Calculated properties

HSE06 + SOC gives holes in ordered Ga1.5Al0.5O3 (R-3, #148) a maximum PF/τ at 600 K of 44 ×10¹⁰ W/(m K² s) and a maximum PF/τ at 900 K of 50 ×10¹⁰ W/(m K² s).
r²SCAN+U gives NiZnP4O12 (C2/c, #15) (600 K) a lattice thermal conductivity (κl) along [100] of 1.4 W/(m·K), a lattice thermal conductivity κl in the b direction of 1.7 W/(m·K) and a κ_lat (c axis) of 1.4 W/(m·K).
r2SCAN predicts that the 197Au Mössbauer spectrum of Zn2AuLa6 (Fmmm, #69) has a ΔEQ(Au) of -0.72 mm/s, a Vzz(Au) of -6.25 ×10²¹ V/m² and an Au-site field-gradient asymmetry parameter of 0.77.
r²SCAN + SOC gives Sc2MnRb2Se6 (C2/m, #12) a Mn orbital moment for magnetization along [4 0 −1] of 0.029 μ_B.
r2SCAN gives IrNi4Fe3 (C2/m, #12) a Vzz(Ir) of 4.99 ×10²¹ V/m², an Ir-site field-gradient asymmetry parameter of 0.68, a magnitude of e²qQ/h at the Ir site of 98.5 MHz and a highest NQR transition frequency for Ir of 52.9 MHz.
r²SCAN+rVV10 gives SnPuBr5 (P-1, #2) a Pu 6d PDOS per atom integrated over occupied states of 1.9, a Pu 5f PDOS per atom integrated over occupied states of 5.3, an occupied Pu 5f band centre relative to the VBM of -0.62 eV, a Sn 5s PDOS per atom integrated over occupied states of 1.9, an occupied Sn 5s band centre relative to the VBM of -4.97 eV and a Sn 5p PDOS per atom integrated over occupied states of 1.5.
r2SCAN predicts that the 193Ir Mössbauer spectrum of BaMgIrZn2 (P4/mmm) has a ΔEQ(Ir) of 2.03 mm/s, a Vzz(Ir) of 13.2 ×10²¹ V/m² and an Ir-site field-gradient asymmetry parameter of 0.00.
r2SCAN gives CoPd6Zn5 (Immm) a Vzz(Co) of 3.29 ×10²¹ V/m², a Co-site field-gradient asymmetry parameter of 0.45, a magnitude of e²qQ/h at the Co site of 33.4 MHz and a highest NQR transition frequency for Co of 7.00 MHz.
r²SCAN + SOC predicts that Y6FeGa2 (P-62m) has a Fe orbital moment for magnetization along [210] of 0.054 μ_B and a m_orb(Fe) for M ∥ c of 0.046 μ_B.
r²SCAN + SOC predicts that CoMn5V6 (Immm, #71) has a Co orbital moment for magnetization along the b axis of 0.020 μ_B.
r²SCAN+rVV10 predicts that TaS4At (P-1, #2) has a Ta-site field-gradient asymmetry parameter of 0.12 and an At-site field-gradient asymmetry parameter of 0.23.
HSE06 predicts that hcp Dy has an average volume per atom of 33.0 Å3/atom. Measurements on Dy (P63/mmc) find a volume of 31.53 Å³/atom (49 K, diffraction).
r²SCAN+rVV10 gives HgNa2Se2 (I4/mmm, #139) a magnitude of e²qQ/h at the Hg site of 677 MHz and a highest NQR transition frequency for Hg of 338 MHz.
r2SCAN gives La3NbN4 (Pmn21) a net magnetic moment μ of 0.00 Bohr magnetons per atom.
r2SCAN gives AuLa3GeS7 (P63, #173) a magnitude of e²qQ/h at the Au site of 482 MHz and a highest NQR transition frequency for Au of 241 MHz.
G0W0 and the Wannier-Mott model, for the lowest exciton, which may be dark or indirect predicts that marcasite-type OsSb2 (with r2SCAN cell and atomic positions) (remark: estimated for the indirect exciton, with the direct one at 1.06 eV, and with the binding by the Wannier–Mott model) has a computed optical bandgap of 0.69 eV. As measured, it has a band gap of 0.21 eV (powder, 298 K, diffuse reflectance).